How well do first-principles methods describe BN4S4F3 (P21/c)?

Volume
- calculated, r²SCAN+rVV10: 15.33 Å³/atom
- measured: 16.53 Å³/atom (diffraction)